Simulation summary

Calculations on a Pb atom occupying an In lattice site (Pb_In) in CaYAgIn [F4̄3m] (on 1 of 8 sublattice sites) with r2SCAN-L yield an electronic DOS in a window of about ±0.4 eV centered on the Fermi energy of 0.499 states/eV per atom. With GGA-PBEsol, we obtain for Mn3C [Pnma] an a-axis length of 4.882 Å, a cell parameter along the b axis of 6.596 Å, a length of lattice vector c of 4.394 Å, a ρ_calc of 8.300 g/cc, a mean nearest-neighbour distance of 1.950 Å and an average distance d_avg from Mn to the 2 nearest atoms of 1.964 Å. Experiment gives it a = 5.08, b = 6.772, c = 4.53 Å (experimental cell quoted in Table S5, on the paper's own axes) and a density of 7.53 g/cm³ (X-ray). Calculations on an As atom occupying a Si lattice site (As_Si) in orthorhombic PdSi (on 1 of 16 sublattice sites) with r2SCAN-L yield an electronic DOS in a window of about ±0.4 eV centered on the Fermi energy of 0.300 states/eV per atom. Calculations on ErNi2P2 [I4/mmm] with HSE yield an electronic DOS in a window of about ±0.4 eV centered on the Fermi energy of 0.216 states/eV per atom, a spin polarization near the Fermi level of 1.43 % and a highest spin magnetic moment among all atomic sites of 3.005 Bohr magnetons. With HSE12, we obtain for Co₃TlInO₈ [Cm] a magnetic moment per atom of 0.08 μB per atom. Calculations on the Hg₃SeTe₂ (010) surface [Imm2] (t_film = 13.6 Å) with r2SCAN+D3(BJ)-ATM+SOC (remark: doubtful: it includes the strain energy of another functional's geometry) yield a specific surface energy of 0.23 J m⁻². With HSE, we obtain for CrAl₃ [P6₃/mmc] an electronic DOS in a window of about ±0.2 eV centered on the Fermi energy of 0.222 states/eV per atom, a spin polarization near the Fermi level of -24.85 % and a highest spin magnetic moment among all atomic sites of 3.394 Bohr magnetons. Calculations on the KCO₂H (010) surface [Cmcm] (t_film = 10.2 Å) with GGA-PBEsol yield a calculated lowest direct band-gap energy E_dir of 3.791 eV. Calculations on Cd₄Se₃S [Amm2] with r²SCAN yield a mixing energy relative to CdSe and CdS in the P42/mnm structure of 4.316 meV atom⁻¹. Calculations on the (101) surface of Fe2PtPdNi2 [P4/mmm] (5.1 Å film) with r²SCAN yield an electronic DOS in a window of about ±0.2 eV centered on the Fermi energy of 0.703 states/eV per atom, a spin polarization near the Fermi level of -50.23 % and a highest spin magnetic moment among all atomic sites of 3.222 Bohr magnetons. With GGA-PBEsol, we obtain for a neutral Ag antisite on the Mg site (Ag_Mg) in Ca₄MgAg₃ [P4/mmm] (calculated in a cell of 32 atoms) an electronic DOS in a window of about ±0.4 eV centered on the Fermi energy of 0.712 states/eV per atom. With r²SCAN, we obtain for a neutral N monovacancy (V_N) (4-fold site) in Li₄Sr₃Ge₂N₆ [C2/m] (calculated in a cell of 45 atoms) (remark: doubtful: the result may have an error that comes from the set-up or the analysis) a highest spin magnetic moment among all atomic sites of 0.062 Bohr magnetons. With HSE, we obtain for a neutral As antisite on the Ga site (As_Ga) (site 2 of 2) in In₃Ga₂Al₂As₇ [P1] (calculated in a cell of 28 atoms) a calculated maximum gap around the Fermi energy of 0.465 eV and a calculated energy separation between the highest filled and lowest empty states of 0.465 eV. Calculations on RbAgF₃ [I4/mcm] with GGA-PBEsol yield an electronic DOS in a window of about ±0.4 eV centered on the Fermi energy of 0.266 states/eV per atom. Calculations on a neutral F monovacancy (V_F) (site 3 of 3) in CsY₂F₇ [Cmmm] (calculated in a cell of 40 atoms) with r²SCAN yield a total spin moment per cell of 1 Bohr magnetons and a highest spin magnetic moment among all atomic sites of 0.068 Bohr magnetons. With GAM, we obtain for BaZnSn [P6₃/mmc] an electronic DOS in a window of about ±0.2 eV centered on the Fermi energy of 0.417 states/eV per atom. Calculations on Zr₂Ta₃Ge₄ [P2₁/c] with PET-OMAD-S (machine-learned potential) yield an atomic volume of 17.1 Å³/atom. Calculations on TiTa₂NiSi₄ [Pmm2] with GGA-PBEsol yield an a-axis length of 3.393 Å, a cell parameter along the b axis of 7.412 Å and a length of lattice vector c of 4.536 Å. Calculations on the SiGe (010) surface [P2₁/m] (film thickness: 3.9 Å, termination: H) with LDA yield an electron affinity χ of 3.05 eV. Calculations on a Sn atom occupying a Bi lattice site (Sn_Bi) in KBiO₂ [C2/c] (on 1 of 8 sublattice sites) with r²SCAN yield a ΔE_sub of 0.11 eV. Calculations on the (10-10) surface of Mg2IrAl3 [P63/mmc] (4.5 Å film) with GGA-PBEsol yield a specific surface energy of 1.12 J m⁻². With PET-OMat-S (machine-learned potential), we obtain for Ta₈NbV₅ [Pm] a bulk elastic modulus of 176 GPa. With LC-ωPBE, we obtain for SnBi₃AsS₇ [Cm] (remark: doubtful: it includes the strain energy of another functional's geometry) a mixing energy relative to SnBi₄S₇ and SnAs₄S₇ in the Cm structure of 112.9 meV atom⁻¹. With HSE, we obtain for a neutral N monovacancy (V_N) (next to 1 Ga and 3 In) in InGaAlN₃ [P6₃mc] (48-atom supercell, referenced to the pure elements) (remark: doubtful: it includes the strain energy of another functional's geometry) a ΔE_f of 1.71 eV.